First-principles data

crystal, symmetry, system, theory, result, experiment
InW2N3, P-6m2, -, r2SCAN, theoretical density 12.17 g/cm3; decomposition energy (negative if stable) 18 meV/atom; cohesive energy (E_coh) 5.90 eV atom⁻¹; total DOS at the Fermi energy 0.23 per eV per atom, -
Cu3As, #194, -, rev-vdW-DF2, cell volume per atom 14.0 A^3/atom, Cu3As (P-3c1): volume 13.48 Å³/atom (diffraction)
Sc3InO6, #54, -, r2SCAN, cell volume per atom 12.2 A^3/atom, -
LiGeTaO5, #14, -, HSE06, computed direct gap Eg^dir 5.56 eV, -
Zr2WRe3, #166, (20-25) surface plane, r2SCAN, surface energy γ 3.00 J m⁻², -
Ti7V2Sn2C8, #164, -, r2SCAN, cell volume per atom 11.7 A^3/atom, -
Zn2Ge2AsP3, #5, -, DD-RSH-CAM with spin-orbit coupling, computed band gap 1.76 eV, -
AlMo3Si2ON8H3, #8, -, r²SCAN+rVV10, shear modulus μ 67 GPa; Young's modulus E 174 GPa, -
Ca4Ta2O9, #158, -, r2SCAN, total magnetic moment per atom 0.00 μB/atom, -
Ba4SrO5, #87, -, r2SCAN, computed direct gap Eg^dir 2.53 eV, -
VNi5Zn2, #139, -, r2SCAN, enthalpy of formation -0.23 eV atom⁻¹, -
SnSiSe4, #82, (101) surface plane, r²SCAN+rVV10, surface energy γ 0.53 J m⁻², -